crystal  space group  functional  result  experiment
BaCdSe2  Pnma  HSE06  computed least direct gap 2.07 eV  -
Ge2O3  R-3c, No. 167  r2SCAN+U  computed least direct gap 2.79 eV  -
FeInMoO6  P21, No. 4  HSE06  computed least direct gap 3.04 eV; density 5.15 g/cm³  -
La4Cu4O9  Pmm2, No. 25  r2SCAN+U  computed least direct gap 1.20 eV  -
Rb7Li5Cd3Mn2Fe2Se14  C2, No. 5  HSE06  computed least direct gap 2.39 eV  -
C5H4  P1, No. 1  HSE06  computed least direct gap 0.99 eV  -
MgCN2  I-42d, No. 122  HSE06  computed least direct gap 5.80 eV  -
ZnMn4O5  P63mc, No. 186  r2SCAN+U  computed least direct gap 0.77 eV  -
orthorhombic SrCuO2  -  r2SCAN+U  computed least direct gap 1.83 eV  optical gap = 1.42 eV (roughly, for light polarised along the Cu–O chains, at 300 K, by optical absorption and photoreflectance, on a single crystal)
Ni3Mn2GeO8  R3m, No. 160  r2SCAN+U  computed least direct gap 0.54 eV  -
SrCaMoTe4  P2/m, No. 10  r2SCAN  computed least direct gap 0.88 eV  -
GaGe2Sb  I-42d, No. 122  r2SCAN+rVV10  computed least direct gap 0.06 eV  -
TeSeO6  R-3  HSE06  computed least direct gap 2.73 eV  -
BaPF  P21/m, No. 11  HSE06  computed least direct gap 0.73 eV; computed band gap with spin-orbit coupling 0.73 eV  -
Rb2MnBrCl6  C2/m, No. 12  HSE06  computed least direct gap 2.71 eV; density 2.70 g/cm³; energy above competing phases 13 meV/atom  -
cinnabar HgTe  P3121  r2SCAN+rVV10  computed least direct gap 0.89 eV  HgTe (zincblende, F-43m): band gap = 0.0 eV (298 K, zero-gap, direct)
wurtzite CuH  -  HSE06  computed least direct gap 2.43 eV  -
VSe  R-3m, No. 166  HSE06  computed least direct gap 2.74 eV  -
TlMg2OsO6  P1, No. 1  HSE06  computed least direct gap 2.09 eV; density 7.55 g/cm³  -
RuTaO5  P2/m, No. 10  r2SCAN+rVV10  computed least direct gap 0.33 eV  -
HgBeSe2  R3m, No. 160  r2SCAN+rVV10  computed least direct gap 0.66 eV  -
Y2CuHfO6  P21/c, No. 14  r2SCAN  computed least direct gap 1.28 eV  -
K14(TeSe2)(PO4)4  P1, No. 1  HSE06  computed least direct gap 1.97 eV; computed band gap with spin-orbit coupling 1.58 eV  -
GdAlO3 perovskite  Pnma, No. 62  HSE06  computed least direct gap 6.83 eV  optical gap = 7.08 eV (host exciton energy)